DFT results

| Compound | Symmetry | System | Theory | Remark | Result | expt. |
|---|---|---|---|---|---|---|
| Sr<sub>2</sub>RhGaN | P4/mmm | - | GGA-PBEsol | - | B<sub>0</sub> 69 GPa | - |
| BeZn<sub>2</sub>CdSe<sub>4</sub> | P-42m | - | evGW@r2SCAN | - | computed smallest valence-to-conduction band gap at the same k-point 3.037 eV | - |
| Sc<sub>6</sub>Sn<sub>2</sub>N | Fm-3m | - | SevenNet-0 (machine-learned potential) | - | formation enthalpy -0.94 eV atom⁻¹ | - |
| NiPd5 | P-62m | - | EAM (force field) | - | modulus of rigidity (Hill average) 50.00 GPa; Hill Young's modulus E<sub>H</sub> 137.7 GPa; single-crystal elastic constant C11 272.3 GPa; single-crystal elastic constant C12 168.6 GPa; single-crystal elastic constant C13 129.9 GPa; single-crystal elastic constant C33 284.0 GPa | - |
| Pt<sub>4</sub>Pd<sub>6</sub>LiAg | I4/mmm | - | MACE-MPA-0 (machine-learned potential) | - | B<sub>0</sub> 151 GPa | - |
| Ta<sub>2</sub>W<sub>2</sub>Cu | I4/mmm | - | PET-OMat-S (machine-learned potential) | - | single-crystal elastic constant C44 87.38 GPa; polycrystalline Poisson's ratio ν (Hill average) 0.355; polycrystalline longitudinal elastic wave velocity v<sub>l</sub> 4.428 km s⁻¹; polycrystalline shear wave velocity 2.097 km s⁻¹; Debye temperature from elastic constants 277.6 K | - |
| Cs<sub>2</sub>SiS<sub>3</sub> | C2/m | [010] axis strained uniaxially by -0.75% | GGA-PBEsol | without LO-TO splitting | highest optical phonon frequency at Γ 574 1/cm | - |
| ScGaAlN<sub>3</sub> | P3m1 | [1-100] axis strained uniaxially by +1% | M06-SX | - | computed smallest valence-to-conduction band gap at the same k-point 3.610 eV | - |
| zinc-blende ZnSe | - | - | vdW-DF3-opt2 | - | volume per atom 22.8 A^3/atom | volume 22.76 Å³/atom (diffraction) |
| Pt<sub>2</sub>MgGa | P4/mmm | - | PET-OMAD-S (machine-learned potential) | - | formation enthalpy -0.72 eV atom⁻¹ | - |
| Nb<sub>3</sub>MoS<sub>8</sub> | R3m | +3% (0001) biaxial strain | optB88-vdW | - | computed bandgap 0.00 eV | - |
| Ga<sub>4</sub>AlSb<sub>5</sub> | Imm2 | - | r²SCAN | - | lattice parameter along the a axis 4.355 angstrom; unit cell dimension b 21.71 angstrom; cell length c 6.127 angstrom; density 5.243 g/cm^3; average nearest-neighbour interatomic distance 2.656 angstrom | - |
| TiZr5N6 | P4/mmm | - | OFR2 | - | D(E) averaged from about 0.4 eV below to about 0.4 eV above E<sub>F</sub> 0.362 states/eV per atom | - |
| wurtzite CdS | - | +3% (0001) biaxial strain | M06 | - | computed smallest valence-to-conduction band gap at the same k-point 2.505 eV | unstrained CdS (P63mc): band gap 2.4 eV (295 K) |
| Ag2Zn | I4/mmm | -1.2% biaxial strain in the (100) plane | optB88-vdW | doubtful | E<sub>strain</sub> 1.280 meV per atom | - |
| AuZn | P-6m2 | - | HSE12s | - | computed bandgap 0.00 eV | AuZn (CsCl type, Pm-3m): band gap 0 eV (a metal, no gap) |
| KAuF<sub>6</sub> | R-3m | - | PET-MAD-S 1.6 (machine-learned potential) | - | lowest zone-center optical phonon frequency (negative if imaginary) -74.52 1/cm | - |
| Hg<sub>3</sub>CdS<sub>2</sub>Se<sub>2</sub> | Cmm2 | - | PET-OMAD-S (machine-learned potential) | without LO-TO splitting | highest optical phonon frequency at Γ 258 1/cm | - |
| YCu2Pb | Fm-3m | - | LDA | - | B<sub>0</sub> 95 GPa | - |
| Cs<sub>2</sub>LiAg<sub>3</sub>F<sub>6</sub> | C2 | - | r²SCAN | - | computed smallest valence-to-conduction band gap at the same k-point 1.879 eV | - |
| TiMoN<sub>2</sub> | Amm2 | - | r²SCAN | doubtful | electron-phonon resistivity at 300 K 36.6 μΩ·cm | - |
| Ti<sub>2</sub>SiMoC<sub>4</sub> | P3m1 | - | r²SCAN | - | lattice parameter along the a axis 3.233 angstrom; cell length c 10.88 angstrom; density 4.518 g/cm^3; average nearest-neighbour interatomic distance 1.972 angstrom | - |
| BaRh2As | R-3m | on the lattice of BaRh2Sb | SG4 | - | D(E) averaged from about 0.2 eV below to about 0.2 eV above E<sub>F</sub> 0.435 states/eV per atom; average band velocity magnitude at E<sub>F</sub> 3.803 10⁵ m/s | - |
| YAlOSe<sub>2</sub> | P4/nmm | - | AM05 | - | volume per atom 18.8 A^3/atom | - |
| IrAsO<sub>4</sub> | I4<sub>1</sub>md | - | MS-B86bl | - | volume per atom 10.7 A^3/atom | - |
| Cd<sub>2</sub>ZnSeTe<sub>2</sub> | Cm | - | GGA-PBEsol | without LO-TO splitting | highest optical phonon frequency at Γ 206 1/cm | - |
| TiBC | P6<sub>3</sub>/mmc | - | PET-OMat-S (machine-learned potential) | - | B<sub>0</sub> 236 GPa | - |
| RbBeP | P-6m2 | on the lattice of RbBeAs | HSE | - | computed bandgap 1.76 eV | - |
| RbPN2 | Fd-3m | - | HSE | - | formation enthalpy -0.50 eV atom⁻¹ | - |
| Nb2Ni4Al3Ge3 | I4/mmm | - | HISS | - | volume per atom 13.2 A^3/atom | - |
| Zn<sub>6</sub>MgS<sub>6</sub>Se | R3m | - | TASK | - | computed bandgap 3.44 eV | - |
| Al<sub>4</sub>P<sub>3</sub>As | P-4m2 | - | GGA-PBEsol | - | lowest zone-center optical phonon frequency (negative if imaginary) 91.88 1/cm; directionally averaged lattice thermal conductivity κ<sub>L</sub> at 300 K 42.24 W/m·K; κ<sub>L</sub> (⊥ c, 300 K) 47.47 W/m·K; lattice thermal conductivity κ<sub>L</sub> along c at 300 K 31.79 W/m·K; κ<sub>l</sub>,avg (300 K, no isotope scattering) 42.24 W/m·K; ε<sub>∞</sub> (isotropic average) 8.615 | - |